Cu2MnAl Heusler alloy (space group Fm-3m) was studied in r²SCAN+rVV10, where its enthalpy of formation equals -0.22 eV atom⁻¹. C40 VSi2 (space group #181) was studied in DFT-r2SCAN, where its enthalpy of formation equals -0.47 eV atom⁻¹. In experiments on it, the formation enthalpy is -112 kJ/mol, or -0.388 eV per atom (give or take 0.021, by high-temperature calorimetry). Within vdW-DF-cx, D03 Fe3Ga (space group #225) is found to have an enthalpy of formation of -0.11 eV atom⁻¹. AlB2-type YB2 was studied in vdW-DF3-opt2, where its enthalpy of formation equals -0.64 eV atom⁻¹. Heusler Co2TiGa was studied in AM05, where its enthalpy of formation equals -0.56 eV atom⁻¹. Measurements on it find a formation enthalpy of -216.8 kJ/mol (powder, 298 K, high-temperature direct synthesis calorimetry). CaWO4 (space group I41/a) was studied in DFT-r2SCAN, where its enthalpy of formation equals -2.86 eV atom⁻¹. In the lab, it shows a formation enthalpy of -387 kcal/mol (298 K). Within DFT (LDA), orthoferrite YFeO3 is found to have an enthalpy of formation of -2.75 eV atom⁻¹. Within SCAN, orthorhombic CsCu2I3 (space group #63) is found to have an enthalpy of formation of -0.70 eV atom⁻¹. Within vdW-DF2, Fe2VSn (space group Fm-3m) is found to have an enthalpy of formation of 0.13 eV atom⁻¹. titanite-type CaSi2O5 (space group #15) was studied in DFT-r2SCAN, where its enthalpy of formation equals -3.12 eV atom⁻¹. Experiment gives CaSi2O5 (P-1) a formation enthalpy of -2483 kJ/mol (by high-temperature oxide melt calorimetry). Within optB86b-vdW, L12 CrPt3 (space group Pm-3m) is found to have an enthalpy of formation of -0.24 eV atom⁻¹. inverse spinel CuFe2O4 (space group #74) was studied in DFT-HSE06, where its enthalpy of formation equals -1.45 eV atom⁻¹. When CuFe2O4 (phase not stated) is measured, the formation enthalpy is -230.69 kcal/mol, or -1.4291 eV/atom (single crystal, 298 K). D022 VNi3 was studied in optB88-vdW, where its enthalpy of formation equals -0.26 eV atom⁻¹. B2 NiAl was studied in PET-OMat (a learned potential that was trained on PBE), at its own relaxed structure and not DFT's, where its enthalpy of formation equals -0.66 eV atom⁻¹. Experiment gives it a formation enthalpy of -0.61 eV/atom (B2). Within DFT (LDA), hexagonal Mn2Mo3O8 (space group #186) is found to have an enthalpy of formation of -2.02 eV atom⁻¹. monoclinic OsGe2 (space group #12) was studied in BLYP, where its enthalpy of formation equals 0.08 eV atom⁻¹. CdI2-type FeI2 was studied in HSEsol, where its enthalpy of formation equals -0.59 eV atom⁻¹. When FeI2 (P-3m1) is measured, the formation enthalpy is -118.7 kJ/mol (298.15 K, critical evaluation of calorimetric measurements). Within RPBE, AlB2-type MgB2 is found to have an enthalpy of formation of -0.12 eV atom⁻¹. In the lab, it shows a formation enthalpy of -55.66 kJ/mol (calorimetry). defect chalcopyrite HgIn2Te4 (space group I-4) was studied in LAK, where its enthalpy of formation equals -0.39 eV atom⁻¹. full-Heusler Rh2MnGe was studied in SCAN, where its enthalpy of formation equals -0.62 eV atom⁻¹. Within RPBE, monoclinic NaSmP2S6 (space group #14) is found to have an enthalpy of formation of -0.87 eV atom⁻¹. Within DFT-PBE, CeRu4P12 (space group Im-3) is found to have an enthalpy of formation of -0.71 eV atom⁻¹. Within r²SCANh, monoclinic K3Ta2AsSe11 (space group #9) is found to have an enthalpy of formation of -0.88 eV atom⁻¹. Within optB86b-vdW, spinel CoCr2O4 is found to have an enthalpy of formation of -1.79 eV atom⁻¹. In the lab, it shows a formation enthalpy of -1430 kJ/mol, or -2.12 eV/atom (298 K, thermochemical tables).